Simulation summary

When Ba<sub>2</sub>CuWO<sub>6</sub> in I4/mmm is calculated with PBEsol, the atomic volume is 13.2 A^3/atom. In experiments on Ba2CuWO6 (I4/m), the volume is 13.37 Å³/atom (diffraction).

We ran PBEsol on Li<sub>4</sub>Fe<sub>3</sub>CoO<sub>8</sub> in R-3m (uniaxial [0001] strain of +1%) and found that its calculated band gap is 0.00 eV.

We ran r2SCAN on TiSiC<sub>2</sub> in P3m1 ((0001)-plane biaxial strain: +1%) and found that its E<sub>strain</sub> is 2.888 meV atom⁻¹ and its ⟨σ<sub>∥</sub>⟩ (tension positive) is 3.893 GPa.

We ran r2SCAN on CaZn3O4 in Amm2 and found that its energy relative to the I-42m ordering is 46.83 meV atom⁻¹.

When BaCaHf2O6 in P4mm (P4mm order with 67% unlike pairs) is calculated with LDA, the atomic volume is 13.7 A^3/atom.

When 1T'-TaTe<sub>2</sub> in C2/m (uniaxial [100] strain of -1%) is calculated with PBE+D3(BJ), the lattice parameter a is 14.35 Å, the unit-cell edge length b is 3.617 Å, the cell length c is 9.254 Å, the density is 9.624 g/cm^3, the average nearest-neighbor distance is 2.738 Å and the shortest Ta–neighbor distance in the first coordination shell is 2.670 Å. When TaTe2 (C2/m) is measured, a = 14.76, b = 3.63, c = 9.32 Å (X-ray diffraction at room temperature, on the paper's own axes). When unstrained TaTe2 (monoclinic, C2/m) is measured, the density is 9.4 g/cm³ (298 K).

When ZrHfN<sub>2</sub> in P4/mmm is calculated with PET-OMat-S (machine-learned potential), the atomic volume is 11.9 A^3/atom.

We ran PBE+D3(BJ) on NbSSe in P-6m2 (uniaxial [0001] strain of +1.5%) and found that its atomic volume is 19.6 A^3/atom.

We ran PBEsol on LaFeO3 in R-3c and found that its calculated band gap is 0.00 eV.

We ran HSE06@PBE on Li<sub>2</sub>TaNbO<sub>6</sub> in R-3 ((10-10)-plane biaxial strain: +2%) and found that its calculated smallest valence-to-conduction band gap at the same k-point is 4.735 eV.

When Y2ZrO5 in C2/c is calculated with SCAN (remark: doubtful), the hole effective mass (harmonic mean over directions) is 1.293 mₑ.

When rock-salt TiN (uniaxial [001] strain of -1%) is calculated with PW91, the DOS near E<sub>F</sub> (about ±0.2 eV) is 0.426 states/eV per atom, the mean Fermi speed is 6.979 10⁵ m/s, the E<sub>strain</sub> is 1.672 meV atom⁻¹ and the uniaxial stress (tension positive) is -5.417 GPa.

We ran SevenNet-0 (machine-learned potential) on FeCoB<sub>2</sub> in Pmn2<sub>1</sub> ((010)-plane biaxial strain: -1.5%, cell clamped out of plane) and found that its E<sub>strain</sub> is 7.875 meV atom⁻¹ and its ⟨σ<sub>∥</sub>⟩ (tension positive) is -11.35 GPa.

We ran EAM (force field) on CoNi<sub>2</sub>Cu<sub>2</sub> in R3m ((0001)-plane biaxial strain: +0.75%) and found that its atomic volume is 11.4 A^3/atom.

When Hf3Ti4N7 in R-3m (-0.8% biaxial strain in the (0001) plane) is calculated with PBE, the DOS near E<sub>F</sub> (about ±0.4 eV) is 0.379 states/eV per atom, the E<sub>strain</sub> is 2.144 meV atom⁻¹ and the ⟨σ<sub>∥</sub>⟩ (tension positive) is -3.981 GPa.

We ran PET-OMAD-S (machine-learned potential) on LiNbSe<sub>3</sub> in R-3c and found that its atomic volume is 22.0 A^3/atom.